InAgPCl (space group P3m1) ((10-10) biaxial strain, ε = +4.5%) was studied in PBEsol, where its computed band-gap energy equals 0.4 eV.

Hf2YKO6 (space group Fm-3m) was studied in MACE-MPA-0 (machine-learned potential), where its atomic volume equals 14 Å³ per atom.

Within PBE, SnAg (space group P-6m2) is found to have a computed band-gap energy of 0.0 eV.

LiBaTeF (space group P4/nmm) was studied in PBEsol, where its density equals 5.072 g/cm3, its nearest-neighbor distance averaged over all atoms equals 2.705 angstrom, its a equals 4.458 angstrom, its lattice constant c equals 9.582 angstrom and its average Li-site bond length (4 nearest neighbors) equals 2.772 angstrom.

Ga4N3P (space group P-6m2) was studied in PET-OMat-S+D3(BJ) (machine-learned potential), where its formation energy per atom equals 0.3 eV per atom.

Within MACE-MPA-0+D3(BJ) (machine-learned potential), ordered In0.25Ga0.75P0.25As0.75 (space group Pm) (-2.25% strain along the [010] axis, no transverse cell relaxation) is found to have a ΔE vs. the undeformed cell of 4.611 meV/atom and a longitudinal stress in uniaxial tension (+) or compression (−) of -2.840 GPa.

Within PBE, CoCuZn4Hg4 (space group Cmm2) is found to have an a of 6.012 angstrom, a lattice parameter b of 8.329 angstrom, a lattice constant c of 16.54 angstrom, a density of 9.515 g/cm3, a nearest-neighbor distance averaged over all atoms of 2.516 angstrom and a shortest center-to-vertex distance in the Cu coordination polyhedron of 2.452 angstrom.

rocksalt neodymium monosulfide was studied in PET-OMat-S (machine-learned potential) (remark: without LO-TO splitting), where its maximum zone-center phonon frequency (no LO-TO splitting) equals 258 cm⁻¹.

Within PBE, ditantalum pentoxide (Ta2O5) (space group Cmmm) (uniaxial strain ∥ [001]: -1.5%) is found to have a longitudinal stress in uniaxial tension (+) or compression (−) of -10.94 GPa.

MgCuPBr (space group P4/mmm) was studied in r²SCAN, where its computed band-gap energy equals 0.0 eV.

Ru3AgS3 (space group P63/m) was studied in PET-MAD-S 1.6 (machine-learned potential), where its compression modulus equals 70 GPa.

Within PET-OMat-S (machine-learned potential), manganese disulphide (MnS2) (space group Pnma) (under biaxial strain of +1.6% in the (001) plane, other dimensions fixed) (remark: doubtful: it relaxed to a cell whose proportions differ from the given one's by over 8%) is found to have a ΔE vs. the undeformed cell of 4.807 meV/atom and an average in-plane stress (tensile positive) of 2.605 GPa.

Within MS2, TaWRe (space group Amm2) is found to have a computed band-gap energy of 0.0 eV.

ordered Mg0.4Cd0.2Hg0.4Se (space group I-4m2) was studied in MACE-MPA-0 (machine-learned potential), where its c44 equals 21.61 GPa, its νH equals 0.340, its aggregate compressional wave velocity VP equals 3.316 km s⁻¹, its polycrystalline transverse sound velocity equals 1.632 km s⁻¹ and its Debye temperature ΘD from the average sound velocity equals 176.8 K.

Within HSE06@PBE, a 2D sheet of ordered InSe0.5S0.5 (remark: doubtful) is found to have a VBM depth below vacuum of 6.5 eV.

PdCo2Fe3 (space group P-3m1) was studied in PBEsol, where its magnetization M equals 2.0 μB/atom.

Within r²SCAN, FePdCo2 (space group P21/m) is found to have a computed band-gap energy of 0.0 eV.

Within PBEsol, Ge5SnN8 (space group I-4) is found to have an atomic volume of 12 Å³ per atom.

Within GFN1-xTB (tight binding), ordered Ge0.125Si0.875 (space group Amm2) ((100) biaxial strain, ε = +1%) (remark: doubtful: the gap is so narrow that the bands may be inverted) is found to have an electron effective mass of 0.29 m_e.

Within PBE+D3(BJ), bismuth(III) iodide (BiI3) (space group C2/m) is found to have a static dielectric constant of 13. In experiments on BiI3 (rhombohedral, R-3), the static permittivity is 54 (in the basal plane).

Within rVV10, body-centered cubic elemental lead is found to have an atomic volume of 32 Å³ per atom. In the lab, Pb (Fm-3m) shows a volume of 30.32 Å³/atom (diffraction).

TiGe2O6 (space group C222) was studied in LDA, where its density equals 3.075 g/cm3, its nearest-neighbor distance averaged over all atoms equals 1.736 angstrom, its a equals 5.371 angstrom, its lattice parameter b equals 9.662 angstrom, its lattice constant c equals 6.018 angstrom and its average Ti-site bond length (4 nearest neighbors) equals 1.787 angstrom.

Within PBE, NiIrRu2Si8 (space group R3m) (P = 10 GPa) is found to have an atomic volume of 14 Å³ per atom.

Pb3HfNb2O9 (space group Cmmm) (+1.2% biaxial strain in the (001) plane) was studied in PBE (remark: doubtful), where its ΔE vs. the undeformed cell equals 4.246 meV/atom.